Simulation summary

r2SCAN+rVV10 predicts that α-PtO₂ (P3̄m1) has a volume of 11.3 Å³ per atom. SevenNet-l3i5 (machine-learned potential) gives IrO2 (Pa-3) a volume of 10.0 Å³ per atom. In experiments on IrO2 (P42/mnm), the volume is 10.68 Å³/atom (diffraction). WC gives NbCo2Ga (Fm-3m) a volume of 12.8 Å³ per atom. In experiments on it, the volume is 13.17 Å³/atom (diffraction). PET-OMAD-S (machine-learned potential) gives ordered TaMo₁.₅W₁.₅ (Pmmm) ((1+1) SL) a volume of 16.0 Å³ per atom. PBEsol gives Sc4Ir2CoNi (R-3m) (2 + 2 superlattice) a volume of 15.6 Å³ per atom. PET-OMAD-S (machine-learned potential) gives LiMgYAg (Pmm2) ((2+2) SL) a volume of 20.9 Å³ per atom. PET-OMat-S (machine-learned potential) predicts that PtPdGe (P4/nmm) has a volume of 16.3 Å³ per atom. PBEsol predicts that Sc3InS6 (R3) has a volume of 21.0 Å³ per atom. r²SCAN predicts that MnP-type IrSi (Pnma) has a volume of 14.1 Å³ per atom. As measured, it has a volume of 13.99 Å³/atom (diffraction). PBEsol predicts that WN₂ (P6̄m2) has a volume of 9.4 Å³ per atom. As measured, WN2 (R-3m) has a volume of 13.18 Å³/atom (diffraction). MACE-MPA-0 (machine-learned potential) gives Au2MnRhS4 (P2/c) (2 + 2 superlattice) a volume of 18.7 Å³ per atom. HSE06 predicts that MgZn₃Hg₂S₂Se₄ (Cm) has a volume of 24.5 Å³ per atom. r2SCAN+D3(BJ) predicts that 1T-NbSe₂ (P3̄m1) has a volume of 21.8 Å³ per atom. In the lab, NbSe2 (P-6m2) shows a volume of 21.56 Å³/atom (diffraction). SevenNet-0 (machine-learned potential) gives Cr₂FeAl (Immm) a volume of 11.7 Å³ per atom. r²SCAN predicts that RuSn2 (I4/mcm) has a volume of 19.6 Å³ per atom. In the lab, it shows a volume of 19.37 Å³/atom (diffraction). r²SCAN gives BaCaPt4Bi2Sb2 (Pm) (1 + 1 superlattice) a volume of 24.6 Å³ per atom. PBEsol gives Ca₂Eu₂As₂O (I4/mmm) ((1+1) SL) a volume of 22.8 Å³ per atom. PET-OMat-S (machine-learned potential) gives Zr8Co2IrPt (P422) (1 + 1 superlattice) a volume of 19.5 Å³ per atom. r2SCAN+rVV10 gives Pd2NiPtSi2 (Pmm2) (3 + 3 superlattice) a volume of 13.7 Å³ per atom. r²SCAN gives Ti₄IrCu (P4/mmm) a volume of 15.3 Å³ per atom. PET-OMat-S (machine-learned potential) predicts that BaCuSb (P6₃/mmc) has a volume of 29.6 Å³ per atom. PBEsol predicts that zinc-blende CoN has a volume of 9.2 Å³ per atom. r2SCAN+rVV10 gives Ti2Ta2NbWCo2 (P-4m2) (1 + 1 superlattice) a volume of 15.0 Å³ per atom. PBEsol predicts that ordered Hf₀.₅Zr₀.₅Te₀.₅Se₀.₅ (Pm) ((1+1) SL) has a volume of 21.6 Å³ per atom. r²SCAN gives ZrTiMo2Mg2C2 (P3m1) (1 + 1 superlattice) a volume of 15.6 Å³ per atom. WC gives CaBrCl (Cmmm) ((1+1) SL) a volume of 30.4 Å³ per atom. PET-OMAD-S (machine-learned potential) predicts that ordered Ba₂Zn₀.₅Cd₀.₅ (P4/mmm) ((1+1) SL) has a volume of 42.0 Å³ per atom. r²SCAN gives KAu2P (I-42d) a volume of 30.6 Å³ per atom. PBEsol gives ordered RbAl₀.₅Ga₀.₅S₂ (C2) ((1+1) SL) a volume of 31.1 Å³ per atom. MS-PBEl predicts that ordered NbIrSi₀.₅Ge₀.₅ (P6̄m2) has a volume of 15.0 Å³ per atom. PET-OMat-S (machine-learned potential) gives IrGe (Pnma) a volume of 16.0 Å³ per atom. Experiment gives it a volume of 15.37 Å³/atom (diffraction). r²SCAN predicts that AgAuCu₄ (Amm2) ((1+1) SL) has a volume of 13.5 Å³ per atom.